crystal & space group & system & functional & remark & result & observed \\
\hline
tetragonal ErTiGe & No. 129 & - & r²SCAN & - & ΔHf -0.81 eV per atom & - \\
tetragonal FeIr4 & No. 87 & - & r²SCAN & - & elongation of the Wulff shape 1; equilibrium crystal shape (ECS) flatness 1.01; surface energy weighted by Wulff facet area fractions 2.532 J m-2; formation energy at a particle size of 5 nm 0.211 eV per atom; Wulff shape sphericity Ψ 0.91 & - \\
cubic BaPo & No. 225 & (100)-oriented surface & r²SCAN+rVV10 & - & γ_surf 0.36 J m-2 & - \\
kesterite Ag2ZnGeS4 & - & - & a calculation of effective masses (r²SCAN on HSE06's structure, without spin-orbit coupling) & - & depth of the highest opposite-spin valence state below the valence band maximum 0.00 eV & - \\
orthorhombic Ni5IrGa2 & No. 55 & - & r²SCAN & - & net magnetic moment μ 0.29 μB per atom & - \\
trigonal MnGe2I6 & No. 162 & - & HSE06 & - & calculated smallest direct gap 3.01 eV & - \\
monoclinic Ti15TcS32 & No. 8 & - & r²SCAN & - & modulus of rigidity 33 GPa; elastic modulus 80 GPa & - \\
La2Sc2O & P4/mmm & - & r²SCAN & - & E_surf for the lowest-energy termination of the most easily formed face 1.05 J m-2; work function of the most stable termination of the lowest-energy surface 2.76 eV & - \\
NaNbO3 & Pna21 & - & HSE06 & - & calculated smallest direct gap 3.88 eV & NaNbO3 (Pbcm): smallest direct gap = 4.45 eV (295 K, spectroscopic ellipsometry) \\
hexagonal Sc2Al & No. 194 & - & HSE06 & - & calculated Eg 0.00 eV & - \\
triclinic Sr8Pa3IrF44 & No. 1 & - & r²SCAN & - & ΔHf -3.27 eV per atom & - \\
rhombohedral Li8SnO6 & No. 148 & - & HSE06 & - & ΔHf -1.92 eV per atom & - \\
delafossite YCuO2 & No. 166 & (01-12)-oriented surface & r²SCAN & - & anion-site hydrogen adsorption energy ΔE_ads 0.96 eV & - \\
orthorhombic Ti3O & No. 65 & no spin & r²SCAN & - & volumetric mass density 4.96 g/cc; cohesive energy (E_coh) 5.75 eV per atom; DOS at EF 0.509 per eV per atom & - \\
Ag2GeTeO6 & R3 & - & HSE06 & - & calculated smallest direct gap 2.02 eV; calculated band gap including spin-orbit coupling 1.97 eV & - \\
monoclinic Mg8V5O16 & No. 12 & - & r²SCAN+U & the magnetic order is undecided & highest magnetic moment on any atom 1.52 μB; magnetization 0.12 T & - \\